Al (space group Fm$\bar{3}$m) by EAM (force field) => volume 16.6 Å3/atom [measured: volume 16.41 Å³/atom (diffraction)]
Mo1 Ta1 Zr1 (space group Cmme), 2/2 superlattice by EAM (force field) (remark: doubtful: it relaxed to a cell whose proportions differ from the given one's by over 8%) => volume 18.6 Å3/atom
Os (space group P63/mmc) by PET-OMat-S (machine-learned potential) => volume 14.4 Å3/atom [measured: volume 13.99 Å³/atom (diffraction)]
Co2 Fe2 Ni1 Pt1 (space group P4mm), 1/1 superlattice by MACE-MPA-0 (machine-learned potential) => volume 12.2 Å3/atom
Al2 As1 Sb1 (space group Pmm2), 3/3 superlattice by GGA-PBE => volume 26.7 Å3/atom
SrCaCo2O4 (space group P4/mmm), 1 + 1 superlattice by BLYP => volume 13.1 Å3/atom
α-Ti by GGA-PBEsol => volume 16.6 Å3/atom [measured: volume 17.66 Å³/atom (diffraction)]
Mo1 N2 W1 (space group P6$_3$/mmc) by GGA-PBE => volume 10.2 Å3/atom